Calculated properties

Zn3SeS2 in Cc, monoclinic; DD-r2SCANH with spin-orbit coupling; calculated band gap: 3.4 eV
K2BaTa2O7 in I4/mmm, tetragonal; HSE06; calculated band gap: 3.6 eV
Er2MoO6 in C2/c, monoclinic; HSE06 (remark: 4f levels left out); calculated band gap: 3.5 eV
Ag2InBS4 in I-4; HSE06; calculated band gap: 2.1 eV
K3Ag(ClO4)4 in Pm, monoclinic, no spin; HSE06; calculated band gap: 5.8 eV
1:2 ordered perovskite Ba3MgTa2O9; HSE06; calculated band gap: 4.9 eV
Zr3WN6 in Iba2, orthorhombic; HSE06; calculated band gap: 2.4 eV
Sb2AsSe2 in C2/m, monoclinic; evGW0; calculated band gap: 0.4 eV
CdZn3Se4 in I-42m; HSE06; calculated band gap: 2.2 eV; vs experiment: CdZn3Se4 (alloy, F-43m): band gap = 2.46 eV (film, 15 K, photoluminescence)
Ca3Bi2O in Pbam, orthorhombic; r2SCAN; calculated band gap: 0.0 eV
HfS in Fm-3m, cubic, no spin; r2SCAN; calculated band gap: 0.0 eV
BaLaAuS3 in Pnma; HSE06; calculated band gap: 2.7 eV
Gd3YO6 in R-3, rhombohedral; HSE06; calculated band gap: 5.5 eV
SrLaNi8B2 in P6/mmm; PBEsol; calculated band gap: 0.0 eV
BaSr2PbF8 in I4/mmm, tetragonal; HSE06; calculated band gap: 6.8 eV
In31CrO32 in I4mm, tetragonal; r2SCAN; calculated band gap: 1.1 eV
Rb2Ga4O7 in P-31m, trigonal; HSE06; calculated band gap: 4.7 eV
β-NaFeO2-type ZnGeN2; r2SCANh; calculated band gap: 3.1 eV; vs experiment: band gap = 3.3 eV (orthorhombic)
CaCoOSe in P63mc, hexagonal; HSE06; calculated band gap: 2.8 eV
Sr2SeBr2 in P-3m1, trigonal; an optimally tuned hybrid with spin-orbit coupling; calculated band gap: 5.4 eV
WNCl3 in P-1, triclinic; HSE06; calculated band gap: 2.9 eV
Cu6ZnGe in P-6m2, hexagonal; r2SCAN; calculated band gap: 0.0 eV
BaAuGa in P213, cubic; r2SCAN; calculated band gap: 0.0 eV
Ba2SrSeO6 in Fm-3m, cubic; r2SCAN; calculated band gap: 3.4 eV